Simulation summary

- Ba<sub>3</sub>Bi<sub>2</sub>O<sub>6</sub> in I4/mmm, no. 139: DFT (PBEsol) (remark: without LO-TO splitting) highest zone-center phonon 559 cm⁻¹
- Y<sub>2</sub>Sc<sub>3</sub>N<sub>5</sub> in Immm, no. 71: DFT (PBEsol) (remark: without LO-TO splitting) highest zone-center phonon 622 cm⁻¹
- In<sub>2</sub>Ga<sub>2</sub>AlN<sub>5</sub> in R3m, no. 160: SevenNet-0 (machine-learned potential) (remark: without LO-TO splitting) highest zone-center phonon 628 cm⁻¹
- BiTe in Fm-3m, no. 225: SevenNet-l3i5 (machine-learned potential) (remark: without LO-TO splitting) highest zone-center phonon 53 cm⁻¹; vs experiment: BiTe (P-3m1): highest zone-centre phonon 128 cm⁻¹ (film, Raman at room temperature)
- TiSiO<sub>4</sub> in Cmmm, no. 65, +0.8% axial strain in the [100] direction: DFT (PBE) (remark: without LO-TO splitting) highest zone-center phonon 822 cm⁻¹
- Mg₂CaHgS₄ in R3m: SevenNet-l3i5 (machine-learned potential) (remark: without LO-TO splitting) highest zone-center phonon 321 cm⁻¹
- Sc3In2N5 in I4/mmm, +0.5% biaxial strain in the (001) plane: r2SCAN+D3(BJ) (remark: without LO-TO splitting) highest zone-center phonon 652 cm⁻¹
- ordered In<sub>0.5</sub>Ga<sub>0.5</sub>Sb in P3m1, no. 156, -3% axial strain in the [11-20] direction: DFT (PBE) (remark: without LO-TO splitting) highest zone-center phonon 202 cm⁻¹
- rock-salt VC in Fm-3m, no. 225: SCAN (remark: without LO-TO splitting) highest zone-center phonon 520 cm⁻¹
- HgSiCS in P3m1, no. 156: MACE-MPA-0 (machine-learned potential) (remark: doubtful: it relaxed to a cell whose proportions differ from the given one's by over 8%; without LO-TO splitting) highest zone-center phonon 582 cm⁻¹
- HfMoN<sub>2</sub> in P-6m2, no. 187: PET-OMat-S (machine-learned potential) (remark: without LO-TO splitting) highest zone-center phonon 565 cm⁻¹
- ZnHgI4 in P-4m2, -2.4% biaxial strain in the (001) plane: PBE+D3(BJ) (remark: without LO-TO splitting) highest zone-center phonon 207 cm⁻¹